monoclinic Ag₂HgSiTeS₃ (No. 8) by r2SCAN+rVV10 → magnetic moment 0.00 Bohr magnetons per atom
orthorhombic dicalcium germanide (No. 62) by DD-RSH-CAM with spin-orbit coupling → calculated VBM–CBM gap 0.64 eV
rhombohedral MnCo₂Ga₄ (No. 166) by r2SCAN, from the Fermi surface → ⟨ħω_p⟩ 4.13 eV
trigonal CaSiTeO₆ (No. 149) by hybrid DFT (HSE06) → calculated Eg (direct) 5.74 eV
orthorhombic Ba₂CaBi₂ (No. 62) by DFT (r2SCAN) → ρ_calc 5.64 g/cc, energy relative to competing phases 94 meV/atom, atomization energy per atom 3.21 eV atom⁻¹
Ta4GeC2 (Cmcm) by r2SCAN, for the best-conducting or the mean polarisation (remark: above a zero of ε1 at 0.35 eV that is too damped to count) → energy of the lowest-lying plasmon mode for the most conducting or the mean polarization 22.02 eV
Y2In (P63/mmc) by r2SCAN, from the optical spectrum → ωp,intra 2.67 eV
GaAl4Sb5 (R3m), temperature: 300 by Boltzmann equation in r2SCAN+rVV10 → BTE-calculated mean phonon thermal conductivity κph at 300 K using the r²SCAN functional 37.68 W/mK, lowest directional κL at 300 K (r2SCAN+vdW) 29.06 W/mK, lattice thermal conductivity anisotropy κ_max/κ_min at 300 K (dispersion-corrected r2SCAN) 1.44, mean phonon Γ/ω (r2SCAN+vdW, 300 K) 0.3 %, Wigner coherence term as a fraction of the total lattice thermal conductivity at 300 K (r2SCAN, Boltzmann transport) 0.28 %
Hf4Al3 (P6/mmm) by DFT (r2SCAN) → ρ_calc 9.90 g/cc, energy relative to competing phases -44 meV/atom, atomization energy per atom 5.62 eV atom⁻¹, density of states at the Fermi energy 0.33 per eV per atom; vs measured: density 9.844 g/cm³ (X-ray)
cubic ZrNi₄Pt (No. 216) by r2SCAN, with independent particles → k_film(365 nm) 3.02, Re(ñ) of the film at 365 nm 2.80
monoclinic Fe₂(PO₄)Cl (No. 15) by r2SCAN+U (remark: the magnetic order is undecided) → maximum local magnetic moment 3.44 μ_B, magnetization 0.21 T, E(lowest non-FM order) − E(FM) -13 meV per magnetic atom
tetragonal Y₄In₂O (No. 139) by DFT (r2SCAN) → incompressibility 71 GPa
tetragonal Zn₂PI (No. 122) by derived from AMSET without the carriers' screening of phonons (r2SCAN's bands fitted to HSE06's, with spin-orbit coupling), and from the phonons' Boltzmann equation (r2SCAN) → dimensionless figure of merit at 900 K, optimized over hole concentration, with the phonon thermal conductivity scaled from 300 K 1.012
orthorhombic Sc₃PS₂ (No. 71) by isotropic Eliashberg theory in r2SCAN → r2SCAN superconducting transition temperature from isotropic Eliashberg theory including any spin-orbit correction 0.2 K
monoclinic Sr₂V₃O₉ (No. 9) by DFT (r2SCAN) → formation enthalpy -2.95 eV atom⁻¹
rhombohedral AlGeTe (No. 166) by r2SCAN+rVV10 → ρ_calc 4.47 g/cc, energy relative to competing phases -27 meV/atom, atomization energy per atom 3.77 eV atom⁻¹
orthorhombic K₂SiAs₂ (No. 72), (1 0 0)-oriented surface by DFT (r2SCAN) → surface energy γ 0.29 J/m²
ilmenite cadmium titanium oxide by TASK → calculated offset of the lowest direct gap above the band gap from the TASK meta-GGA 0.06 eV
trigonal MgZn₂N₂ (No. 164), (0001)-oriented surface by r2SCAN+rVV10 → surface energy γ 0.94 J/m²
hexagonal Ca₂Zn₃Al₆ (No. 189) by DFT (r2SCAN) → formation enthalpy -0.27 eV atom⁻¹
tetragonal CuGa₅Se₈ (No. 111) by a fit to the RPA's screening (on r2SCAN's bands) → screening wavenumber 1.21 Å⁻¹
MgZn7Se8 (F-43m) by r2SCAN, harmonic → maximum phonon frequency (r2SCAN) 323 1/cm, softest cell-doubling zone-boundary phonon in r2SCAN (imaginary frequencies given as negative) 42 1/cm, ratio of the upper to the lower edge of the first phononic band gap (r2SCAN, 1 if gapless) 1.274
orthorhombic Ti₃TaN₂ (No. 63) by DFT (r2SCAN) → calculated VBM–CBM gap 0.00 eV
trigonal Cd₅TeSe₄ (No. 156) by G₀W₀@r2SCAN → n-type Fermi surface complexity factor Nv*K* from G0W0 0.9, G0W0 electron effective mass along the lightest direction 0.12 mₑ, electron effective mass m* from one-shot GW along the axis of largest mass 0.13 mₑ, assured Nv*K* for electrons from one-shot GW 0.9, assured DOS mass md* for electrons from G₀W₀ 0.12 mₑ
tetragonal FeAlSi (No. 107) by r2SCAN+DMFT at 600 K with a fixed double counting → DMFT luminous transmittance of a 10 nm thick metallic film 21 %, calculated paramagnetic-state gap in the dynamical mean-field theory calculation of optical properties 0.0 eV, ∫σ_DMFT(ω)dω/∫σ_band(ω)dω for ħω below 0.5 eV 73 %, absorption coefficient at a wavelength of 5000 nm from dynamical mean-field theory 17.9 per μm, R(5000 nm) from DMFT 78 %, DMFT solar absorptance of a flat surface 53.5 %
orthorhombic TiMoB₂ (No. 38) by DFT-PBEsol → 300 K nanowire resistivity for a square cross section 8 nm on a side 28.9 micro-ohm cm
hexagonal Zr₂V₃Ni (No. 194) by r2SCAN, from the Fermi surface → ⟨ħω_p⟩ 2.50 eV
tetragonal Mg₄ZnO₅ (No. 87) by hybrid DFT (HSE06) → calculated VBM–CBM gap 5.22 eV
rhombohedral ScIn(BO₃)₂ (No. 148), temperature: 300 by Boltzmann equation in the hybrid HSE06 → mean phonon thermal conductivity at 300 K from Boltzmann transport with the HSE06 hybrid functional 13.35 W/mK, lattice thermal conductivity along the least conductive direction at 300 K (BTE, HSE06) 12.00 W/mK, κL anisotropy (max/min) at 300 K from the HSE06 phonon BTE 1.17, mean relative phonon linewidth at 300 K (BTE, HSE06) 1.16 %, HSE06 BTE fraction of phonon thermal conductivity arising from intermode tunneling at 300 K 2.25 %
TaSBr (F-43m) by DFT (r2SCAN) → elastic shear modulus 29 GPa, elastic modulus (E) 74 GPa
rhombohedral barium orthophosphate (No. 166) by r2SCAN+rVV10 → cell volume per atom 14.5 Å3/atom; vs measured: volume 14.64 Å³/atom (diffraction)
tetragonal BaLa₂ZnO₅ (No. 140), temperature: 300 by DFT-PBEsol → c-axis lattice thermal conductivity at 300 K (BTE, PBEsol) 2.43 W/mK